Crystal & Symmetry & System & Theory & Remark & Theoretical energy band gap [eV] & observed \\
\hline
Cd3 Se1 Te3 Zn1 & R3m, #160 & -2.25% equibiaxial strain in (10$\bar{1}$0), other strain components zero & optB88-vdW & - & 0.33 & - \\
In3 Ir1 La1 & I4mm, #107 & - & DFT (PBEsol) & - & 0.00 & - \\
Ca2CuIn & P4/mmm & - & DFT-LDA & - & 0.00 & - \\
rutile-type zirconium oxide & P4$_{2}$/mnm, #136 & pressurized to 4 GPa & DFT-LDA & - & 3.56 & ZrO2 (phase not stated): band gap 5.8 eV (gate oxide) \\
cubic rhenium(VI) oxide & Pm$\bar{3}$m, #221 & pressurized to 3 GPa & DFT (PBEsol) & - & 0.00 & ReO3 (Pm-3m) at ambient pressure: band gap 0 eV (a metal, no gap) \\
Co4 Nb1 Sc1 & F$\bar{4}$3m, #216 & +1% (110) biaxial strain & AM05 & - & 0.00 & - \\
alpha-germanium(II) sulfide & - & - & DFT-LDA & doubtful: it relaxed to a cell whose proportions differ from the given one's by over 8% & 0.68 & band gap 1.59 eV (single crystal, room-temperature absorption) \\
Ba2BiTaO6 & R-3 & - & PBEsol0 & - & 4.27 & Ba2BiTaO6 (R-3): band gap 3.2 eV (film, 40 nm, optical absorption) \\
As1 Mg1 Na1 & F$\bar{4}$3m, #216 & - & M08-HX & - & 3.77 & - \\
V2Ru3 & I4/mmm & - & PBEsol+SOC & - & 0.00 & - \\
AuGaTe2 & I-42d & on the lattice of AuInTe2 & AM05 & - & 0.00 & - \\
Al1 Cu1 Pt2 & Cmmm, #65 & - & GAM & - & 0.00 & - \\
Li2 Y1 Zr1 & Fm$\bar{3}$m, #225 & - & rev-vdW-DF2 & - & 0.00 & - \\
N2 Sc2 Ti1 & R$\bar{3}$m, #166 & in the Sc$_{2}$ZrN$_{2}$ lattice & MS0 & - & 0.00 & - \\
lead diselenide & Pa$\bar{3}$, #205 & +2.4% (111) biaxial strain & DD-RSH-CAM & - & 0.92 & - \\
As1 C2 P1 Ti4 & P$\bar{6}$m2, #187 & in the Ti$_{4}$C$_{2}$SbP lattice & r2SCAN-L & - & 0.00 & - \\